Simulation summary

r2SCAN+rVV10 predicts that Cs3Al4Rh2F21 (C2221, no. 20) has a ρ of 4.25 g/cm³ and a cohesive energy per atom of 4.78 eV/atom.
r2SCAN gives Ba(OH)2 (Pnma) a total magnetic moment per atom of 0.0 Bohr magnetons per atom.
PBE gives Li5CdSnBi (R3m, no. 160) an average volume per atom of 20 Å³/atom.
LDA predicts that Co2IrGa2 (P4/mmm, no. 123) has an average volume per atom of 12 Å³/atom.
HSE06 predicts that Ca3Sm2Tc3O12 (P-1) (remark: 4f levels left out) has a calculated VBM–CBM gap of 1.7 eV.
r2SCAN predicts that Fe2Co2N (P4/mmm, no. 123) has an average volume per atom of 11 Å³/atom.
r2SCAN gives β-lithium aluminum hydride an average volume per atom of 9 Å³/atom. Experimentally, LiAlH4 (P21/c) has a volume of 11.47 Å³/atom (diffraction).
r2SCAN+rVV10 predicts that BaSrHg2O4 (P-3m1, no. 164) has an average volume per atom of 22 Å³/atom.
r2SCAN gives Ti5Rh6Sn6 (R-3m, no. 166) a total magnetic moment per atom of 0.0 Bohr magnetons per atom.
r2SCAN predicts that CaNiMn2O5 (P21/m, no. 11) has a total magnetic moment per atom of 0.0 Bohr magnetons per atom.
r2SCAN predicts that LiMnOCl (C2/m, no. 12) has a heat of formation of -1.8 eV/atom.
r2SCAN predicts that KCuNiO3 (C2/c, no. 15) has a ρ of 4.23 g/cm³ and a cohesive energy per atom of 4.11 eV/atom.